First-principles data

SbAuF6 [P-1, No. 2], O-on-F substitution (O_F) (site 2 of 3), site fraction 1/24
functional: DFT-HSE06
calculated widest gap near the Fermi level: 2.092 eV
calculated gap between filled and empty levels: 0.410 eV
net spin moment of the cell: 1 μB
largest spin moment on one atom: 0.483 μB

LiCa4B3N6 [Im-3m], Ge substituting for B, 1 in 6
functional: DFT (LDA)
remark: doubtful
calculated widest gap near the Fermi level: 0.887 eV

Na2Ge3P3 [P-1, No. 2], Ca-on-Na substitution (Ca_Na) (12-fold site), site fraction 1/8
functional: DFT-HSE06
remark: doubtful: the cell isn't fully relaxed
calculated widest gap near the Fermi level: 1.567 eV
calculated gap between filled and empty levels: 0.000 eV

Ba2AuO2Cl [R-3m], Se substituting for Cl, 1 in 7
functional: BEEF-vdW
calculated widest gap near the Fermi level: 2.542 eV
calculated gap between filled and empty levels: 0.000 eV

In4Al3P5Sb2 [Cm], neutral Al vacancy (site 3 of 3), 42-atom cell
functional: DFT-r2SCAN
remark: doubtful
calculated widest gap near the Fermi level: 0.523 eV

famatinite-type In0.25Ga0.75N, neutral Ga antisite on the In site (Ga_In), periodic cell with 32 atoms
functional: HSE12s
calculated widest gap near the Fermi level: 2.400 eV
calculated gap between filled and empty levels: 2.400 eV
experimental value: In0.25Ga0.75N (alloy, wurtzite, P63mc): band gap 2.71 eV (film, spectroscopic ellipsometry)

ordered KCaP0.5As0.5 [P4mm, No. 99]
functional: optB88-vdW
calculated widest gap near the Fermi level: 1.518 eV
calculated gap between filled and empty levels: 1.518 eV

Ba2LaNbO6 [I4/m, No. 87], neutral La vacancy (V_La), periodic cell with 40 atoms
functional: MS0
calculated widest gap near the Fermi level: 2.150 eV
calculated gap between filled and empty levels: 0.000 eV

Pb5S2SeTe2 [C2], As substituting for S (site 1 of 2), 1 in 6
functional: DFT-HSE06
calculated widest gap near the Fermi level: 0.701 eV
calculated gap between filled and empty levels: 0.000 eV

Ga5Al2N7 [Imm2, No. 44]
functional: HISS
calculated widest gap near the Fermi level: 4.492 eV
calculated gap between filled and empty levels: 4.492 eV

Ba2Sc2O5 [Cm, No. 8], N-on-O substitution (N_O) (4-fold site), site fraction 1/20
functional: evGW@r2SCAN
calculated widest gap near the Fermi level: 2.906 eV
calculated gap between filled and empty levels: 2.906 eV

ordered InP0.25As0.75 [Pm, No. 6]
functional: DFT-HSE06
calculated widest gap near the Fermi level: 0.616 eV
calculated gap between filled and empty levels: 0.616 eV

In3GaP4 [Pm], S substituting for P (site 3 of 4), 1 in 16
functional: r2SCAN+D3(BJ)
calculated widest gap near the Fermi level: 1.223 eV
calculated gap between filled and empty levels: 0.000 eV
experimental value: In0.75Ga0.25P (P63mc): band gap 1.6 eV (nanostructure, 10 K, photoluminescence assigned to band-to-band emission)

SrTa2O6 [P4/mmm, No. 123], neutral native Sr interstitial (Sr_i), periodic cell with 36 atoms
functional: DFT (LDA)
calculated widest gap near the Fermi level: 2.389 eV
calculated gap between filled and empty levels: 0.000 eV
experimental value: undoped SrTa2O6 (orthorhombic, Pnma): band gap 4.4 eV

In5AlAs2Sb4 [Pm, No. 6], Hf-on-In substitution (Hf_In) (site 1 of 5), site fraction 1/10
functional: HISS
calculated widest gap near the Fermi level: 0.807 eV
calculated gap between filled and empty levels: 0.000 eV

Bi2SO6 [C2/c, No. 15], vanadium-on-S substitution, site fraction 1/4
functional: optB86b-vdW
calculated widest gap near the Fermi level: 2.521 eV
calculated gap between filled and empty levels: 0.000 eV